DFT results

When C18H12AuS12 in P-1, no. 2 is calculated with r²SCAN+rVV10, the K is 15.8 GPa.
We ran r²SCAN + spin-orbit coupling on MgCrO4·5H2O in P-1 and found that its hole-band spin splitting is 0.00 meV, its valence-band spin-splitting coefficient α is 0.00 eV Å, its CB spin splitting is 0.00 meV and its spin-splitting coefficient α_CB is 0.00 eV Å.
When LaCoAl4 in Cmcm, no. 63 is calculated with r²SCAN, the cell volume per atom is 18.4 Å3/atom. Experimentally, LaCoAl4 (Pmma) has a volume of 18.40 Å³/atom (diffraction).
When SrNi2Ir in Pmmn, no. 59 is calculated with r²SCAN, the strontium electric field gradient (V_zz) is -10.6 ×10²¹ V/m², the η_Q(Sr) is 0.10, the magnitude of C_Q(Sr) is 78.5 MHz, the highest NQR transition frequency for Sr is 13.1 MHz, the nickel electric field gradient (V_zz) is -5.24 ×10²¹ V/m² and the η_Q(Ni) is 0.57.
When manganese aluminum in Pmma, no. 51 is calculated with r²SCAN, the C11 is 217 GPa, the C12 is 61.4 GPa, the C13 is -3.5 GPa, the C22 is 147 GPa, the C23 is 71.8 GPa and the C33 is 178 GPa.
We ran r²SCAN on Y8RuCu2 in C2/m, no. 12 and found that its C11 is 84.3 GPa, its C12 is 37.9 GPa, its C13 is 49.3 GPa, its C22 is 91.2 GPa, its C23 is 38.1 GPa and its C33 is 92.6 GPa.
We ran r²SCAN+U on CoFeAlO4 in P41, no. 76 and found that its occupation n_2p per O atom is 5.2 and its occupied O 2p band centre relative to the VBM is -3.89 eV.
We ran r²SCAN on Ru5Al4Si in P4/mmm, no. 123 and found that its cell volume per atom is 13.0 Å3/atom.
We ran r²SCAN+U on SrGe2VO7 in C2 and found that its hole effective density of states (Nv) at 300 K is 1.9e+21 cm⁻³, its VB1–VB2 splitting in the spin channel of the VBM is 0.90 eV and its energy distance to the opposite-spin VBM is 0.98 eV.
When TiPt8Zn2 in C2/m, no. 12 is calculated with r²SCAN, the ρλ product along the least favorable axis is 16.7 ×10⁻¹⁶ Ω m².
We ran r²SCAN+U on NiP3O9 in P-1, no. 2 and found that its maximum local spin magnetic moment μ_spin within a sphere is 1.81 μ_B.
When NiSnF4 in P-1, no. 2 is calculated with r²SCAN+U, the electron density-of-states effective mass is 4.3 mₑ, the conduction band effective density of states N_c at 300 K is 2.3e+20 cm⁻³, the E(next same-spin CB) − E(lowest CB) is 0.07 eV, the effective mass (holes) is 1.7 mₑ, the density of states effective mass of holes is 2.1 mₑ and the hole effective density of states (Nv) at 300 K is 7.6e+19 cm⁻³.
When Ti5Sn3 in P63/mcm is calculated with r²SCAN, the cell volume per atom is 19.0 Å3/atom. As measured, it has a volume of 19.13 Å³/atom (diffraction).
When La2RhPt3Al4 in P-4m2, no. 115 is calculated with r²SCAN, the NN Pt–Al separation is 2.50 angstrom, the NN Rh–Al separation is 2.50 angstrom and the NN La–Pt separation is 3.29 angstrom.
We ran r²SCAN shifted to the HSE06 gap on gadolinium titanium oxysulfide in I4/mmm, no. 139 and found that its ordinary-ray index of refraction at a wavelength of 589 nm is 2.53 and its RI at 589 nm (along c) is 2.56.
When Li3(TeO3)(OH) in P21/m, no. 11 is calculated with r²SCAN+rVV10, the bulk modulus K is 35 GPa.